Computed values

We ran PBEsol on stannite Cu2Se4SnZn (-0.75% biaxial strain in the (100) plane) and found that its unit cell dimension c is 11.24 angstrom, its theoretical density is 5.762 g/cc, its average nearest-neighbor distance is 2.415 angstrom, its shortest bond length from Sn to its first coordination sphere is 2.588 angstrom, its longest Sn bond length in the first coordination shell is 2.588 angstrom and its out-of-plane strain ε_⊥ for the (100) orientation is 0.974 %. Experiment gives unstrained Cu2Se4SnZn (stannite, I-42m) a = 5.688, c = 11.341 Å (300 K) and a density of 5.67 g/cm³ (298 K). We ran PBE on BiGeMgP (No. 160) (remark: doubtful: the k-mesh, or the interpolation on it, may be too coarse) and found that its unit cell dimension c is 27.94 angstrom. We ran PBEsol on O2PbSTi (No. 25) (at 3 GPa) (remark: doubtful) and found that its unit cell dimension c is 4.118 angstrom. We ran PBE on Pb2ZrTiO6 (I4mm) (+2% uniaxial strain along [100]) and found that its unit cell dimension c is 8.449 angstrom, its theoretical density is 7.711 g/cc, its average nearest-neighbor distance is 2.063 angstrom, its shortest bond length from Ti to its first coordination sphere is 1.810 angstrom, its longest Ti bond length in the first coordination shell is 2.000 angstrom and its mean strain normal to the load axis is -1.136 %. We ran PBE+D3(BJ) on AlB5As6 (P-6m2) (remark: doubtful) and found that its unit cell dimension c is 21.30 angstrom. We ran PBE on GeHfN8Si4 (No. 160) (remark: doubtful) and found that its unit cell dimension c is 14.27 angstrom. We ran PBEsol on tetragonal O2Zr (-1.6% uniaxial strain along [100]) and found that its unit cell dimension c is 5.184 angstrom, its theoretical density is 6.176 g/cc, its average nearest-neighbor distance is 2.070 angstrom, its shortest bond length from Zr to its first coordination sphere is 2.062 angstrom, its longest Zr bond length in the first coordination shell is 2.086 angstrom and its mean strain normal to the load axis is 0.556 %. In the lab, unstrained O2Zr (tetragonal, P42/nmc) shows a = 3.572, c = 5.192 Å (298 K, in oxidized Zr(Cr0.15Fe0.85)2 powder, XRD Rietveld) and a density of 6.1 g/cm³ (theoretical density). When tungsten molybdenum oxide (WMoO6) (No. 85) is calculated with PBE (remark: doubtful), the unit cell dimension c is 8.238 angstrom. We ran PBEsol on cadmium zinc sulfide (CdZnS2) (No. 160) (-0.5% biaxial strain in the (10-10) plane) and found that its unit cell dimension c is 19.46 angstrom, its theoretical density is 4.604 g/cc, its average nearest-neighbor distance is 2.366 angstrom, its shortest bond length from S to its first coordination sphere is 2.305 angstrom, its longest S bond length in the first coordination shell is 2.507 angstrom and its out-of-plane strain ε_⊥ for the (10-10) orientation is 0.513 %. We ran PBE on rhombohedral CsGeCl3 (R3m) (+1.5% uniaxial strain along [1-100]) and found that its unit cell dimension c is 9.667 angstrom, its theoretical density is 3.061 g/cc, its average nearest-neighbor distance is 2.700 angstrom, its shortest bond length from Cs to its first coordination sphere is 3.869 angstrom, its longest Cs bond length in the first coordination shell is 3.973 angstrom and its mean strain normal to the load axis is -0.425 %. Experimentally, unstrained CsGeCl3 (hexagonal) has a density of 3.15 g/cm³ (298 K). When FHZr2 (No. 115) (at 6 GPa) is calculated with PBE (remark: doubtful), the unit cell dimension c is 5.438 angstrom. We ran PBE+D3(BJ) on S5Se3W2Zr2 (No. 156) (remark: doubtful) and found that its unit cell dimension c is 24.53 angstrom. When thallium telluride (Tl5Te3) (No. 140) (-1% biaxial strain in the (100) plane) is calculated with PBEsol, the unit cell dimension c is 12.58 angstrom, the theoretical density is 9.627 g/cc, the average nearest-neighbor distance is 3.146 angstrom, the shortest bond length from Tl to its first coordination sphere is 3.145 angstrom, the longest Tl bond length in the first coordination shell is 4.011 angstrom and the out-of-plane strain ε_⊥ for the (100) orientation is 0.821 %. Experiment gives unstrained Tl5Te3 (Cr5B3 type, I4/mcm) a density of 9.29 g/cm³ (X-ray density, X-ray diffraction). Experiment gives unstrained Tl5Te3 (tetragonal, I4/mcm) a = 8.929, c = 12.607 Å (298 K). When alpha-alane (AlH3) is calculated with PBE, the unit cell dimension c is 11.83 angstrom, the theoretical density is 1.457 g/cc, the average nearest-neighbor distance is 1.723 angstrom, the shortest bond length from Al to its first coordination sphere is 1.723 angstrom and the longest Al bond length in the first coordination shell is 1.723 angstrom. Experiment gives it a = 4.449, c = 11.804 Å (α) and a density of 1.42 g/cm³. When MAX-phase AlNTi2 (-1% biaxial strain in the (10-10) plane) is calculated with PBEsol, the unit cell dimension c is 13.39 angstrom, the theoretical density is 4.475 g/cc, the average nearest-neighbor distance is 2.236 angstrom, the shortest bond length from N to its first coordination sphere is 2.052 angstrom, the longest N bond length in the first coordination shell is 2.064 angstrom and the out-of-plane strain ε_⊥ for the (10-10) orientation is 0.529 %. In experiments on unstrained AlNTi2 (MAX phase, P63/mmc), a = 2.98, c = 13.61 Å. In experiments on unstrained AlNTi2 (hexagonal H phase, P63/mmc), the density is 4.31 g/cm³ (298 K, calculated from lattice parameters). When Li2ScTaIr4 (R-3m) is calculated with PBE (remark: doubtful), the unit cell dimension c is 21.35 angstrom. When cadmium mercury sulfide (CdHgS2) (No. 156) (+1.6% biaxial strain in the (10-10) plane) is calculated with PBEsol, the unit cell dimension c is 6.859 angstrom, the theoretical density is 6.137 g/cc, the average nearest-neighbor distance is 2.544 angstrom, the shortest bond length from Hg to its first coordination sphere is 2.555 angstrom, the longest Hg bond length in the first coordination shell is 2.564 angstrom and the out-of-plane strain ε_⊥ for the (10-10) orientation is -1.821 %. When scandium aluminum nitride (Sc3AlN4) (No. 166) (-0.5% uniaxial strain along [11-20]) is calculated with PBE, the unit cell dimension c is 30.51 angstrom, the theoretical density is 4.212 g/cc, the average nearest-neighbor distance is 2.190 angstrom, the shortest bond length from Al to its first coordination sphere is 2.122 angstrom, the longest Al bond length in the first coordination shell is 2.141 angstrom and the mean strain normal to the load axis is 0.109 %. When yttrium scandium oxide (YScO3) (No. 194) (+1.2% biaxial strain in the (10-10) plane) is calculated with PBE, the unit cell dimension c is 12.51 angstrom, the theoretical density is 4.355 g/cc, the average nearest-neighbor distance is 2.118 angstrom, the shortest bond length from O to its first coordination sphere is 2.058 angstrom, the longest O bond length in the first coordination shell is 2.320 angstrom and the out-of-plane strain ε_⊥ for the (10-10) orientation is -1.081 %. In experiments on unstrained YScO3 (perovskite, Pnma), the density is 4.931 g/cm³ (from unit-cell volume). We ran PBE on YFe2B2 (I4/mmm) (-1.5% biaxial strain in the (100) plane) and found that its unit cell dimension c is 9.290 angstrom, its theoretical density is 6.150 g/cc, its average nearest-neighbor distance is 2.170 angstrom, its shortest bond length from Fe to its first coordination sphere is 1.985 angstrom, its longest Fe bond length in the first coordination shell is 2.010 angstrom and its out-of-plane strain ε_⊥ for the (100) orientation is 0.792 %. Experiment gives unstrained YFe2B2 (CeAl2Ga2 type, I4/mmm) a = 3.546, c = 9.555 Å. When Ge2HfO8Zr (No. 82) (-0.5% uniaxial strain along [110]) is calculated with PBE, the unit cell dimension c is 10.66 angstrom, the theoretical density is 7.066 g/cc, the average nearest-neighbor distance is 1.851 angstrom, the shortest bond length from Hf to its first coordination sphere is 2.127 angstrom, the longest Hf bond length in the first coordination shell is 2.277 angstrom and the mean strain normal to the load axis is 0.164 %. When 4H-Ge (+1.5% biaxial strain in the (10-10) plane) is calculated with PBEsol, the unit cell dimension c is 13.36 angstrom, the theoretical density is 5.132 g/cc, the average nearest-neighbor distance is 2.467 angstrom, the shortest bond length from Ge to its first coordination sphere is 2.467 angstrom, the longest Ge bond length in the first coordination shell is 2.507 angstrom and the out-of-plane strain ε_⊥ for the (10-10) orientation is -0.793 %. In the lab, unstrained Ge (4-layer polytype, P63/mmc) shows a = 3.99, c = 13.107 Å (powder X-ray diffraction refinement). In the lab, unstrained Ge (diamond, Fd-3m) shows a density of 5.3 g/cm³ (300 K). When Al2MnNi (P4/mmm) (-3% biaxial strain in the (100) plane) is calculated with PBE, the unit cell dimension c is 6.226 angstrom, the theoretical density is 5.703 g/cc, the average nearest-neighbor distance is 2.498 angstrom, the shortest bond length from Mn to its first coordination sphere is 2.564 angstrom, the longest Mn bond length in the first coordination shell is 2.884 angstrom and the out-of-plane strain ε_⊥ for the (100) orientation is 2.967 %. We ran r²SCAN on D023 Al3Hf (+1.5% biaxial strain in the (100) plane) and found that its unit cell dimension c is 17.31 angstrom, its theoretical density is 6.263 g/cc, its average nearest-neighbor distance is 2.820 angstrom, its shortest bond length from Al to its first coordination sphere is 2.819 angstrom, its longest Al bond length in the first coordination shell is 3.025 angstrom and its out-of-plane strain ε_⊥ for the (100) orientation is -0.794 %. In the lab, unstrained Al3Hf (I4/mmm) shows a = 3.988, c = 17.14 Å (powder X-ray diffraction) and a density of 6.31 g/cm³ (X-ray). When strontium nickel tin hydride (SrNiSnH) (No. 129) (-1.2% biaxial strain in the (100) plane) is calculated with LDA, the unit cell dimension c is 7.815 angstrom, the theoretical density is 6.210 g/cc, the average nearest-neighbor distance is 2.444 angstrom, the shortest bond length from Ni to its first coordination sphere is 2.464 angstrom, the longest Ni bond length in the first coordination shell is 2.473 angstrom and the out-of-plane strain ε_⊥ for the (100) orientation is 0.712 %. When GaGe2ScTe5 (No. 160) is calculated with rev-vdW-DF2 (remark: doubtful), the unit cell dimension c is 52.41 angstrom. We ran PBE on AsBrMg2 (No. 166) (+1% biaxial strain in the (10-10) plane) and found that its unit cell dimension c is 19.94 angstrom, its theoretical density is 3.588 g/cc, its average nearest-neighbor distance is 2.725 angstrom, its shortest bond length from As to its first coordination sphere is 2.644 angstrom, its longest As bond length in the first coordination shell is 2.651 angstrom and its out-of-plane strain ε_⊥ for the (10-10) orientation is -1.053 %. When rubidium copper scandium nitride (RbCuScN2) (No. 115) (+1% uniaxial strain along [100]) is calculated with PBE, the unit cell dimension c is 6.412 angstrom, the theoretical density is 3.836 g/cc, the average nearest-neighbor distance is 2.277 angstrom, the shortest bond length from N to its first coordination sphere is 2.074 angstrom, the longest N bond length in the first coordination shell is 2.138 angstrom and the mean strain normal to the load axis is -0.410 %. We ran PBE+D3(BJ) on laitakarite (Bi4Se3) (+2% biaxial strain in the (11-20) plane) and found that its unit cell dimension c is 40.30 angstrom, its theoretical density is 8.338 g/cc, its average nearest-neighbor distance is 2.962 angstrom, its shortest bond length from Se to its first coordination sphere is 2.897 angstrom, its longest Se bond length in the first coordination shell is 3.112 angstrom and its out-of-plane strain ε_⊥ for the (11-20) orientation is -1.536 %. In the lab, unstrained Bi4Se3 (R-3m) shows a = 4.27, c = 40 Å (diffraction). We ran PBEsol on NiCu5 intermetallic (No. 123) (-0.5% uniaxial strain along [100]) and found that its unit cell dimension c is 10.66 angstrom, its theoretical density is 9.353 g/cc, its average nearest-neighbor distance is 2.487 angstrom, its shortest bond length from Ni to its first coordination sphere is 2.475 angstrom, its longest Ni bond length in the first coordination shell is 2.509 angstrom and its mean strain normal to the load axis is 0.165 %. When Cd6SSe2Te3 (No. 156) is calculated with r²SCAN (remark: doubtful), the unit cell dimension c is 21.86 angstrom. When ScGaN2 (P4/mmm) (-1.6% uniaxial strain along [100]) is calculated with r²SCAN, the unit cell dimension c is 4.432 angstrom, the theoretical density is 5.643 g/cc, the average nearest-neighbor distance is 2.177 angstrom, the shortest bond length from Ga to its first coordination sphere is 2.177 angstrom, the longest Ga bond length in the first coordination shell is 2.216 angstrom and the mean strain normal to the load axis is 0.329 %.